First-principles data

PBEsol predicts that intermetallic ScTi₂Ir₃ [C2/m, monoclinic] has a mean atomic volume of 15.1 Å³ per atom.
r2SCAN predicts that lutetium copper sulfide (LuCuS₂) [P3m1, trigonal] has a mean atomic volume of 19.4 Å³ per atom. Experimentally, LuCuS2 (Pnma) has a volume of 20.06 Å³/atom (diffraction).
r2SCAN predicts that Ir6ZnGa5 [Immm] has a mean atomic volume of 13.7 Å³ per atom.
HSEsol predicts that SnBe₇Cu₁₆SrSi₇Te₃₂ [Cmm2, orthorhombic] has a mean atomic volume of 25.3 Å³ per atom.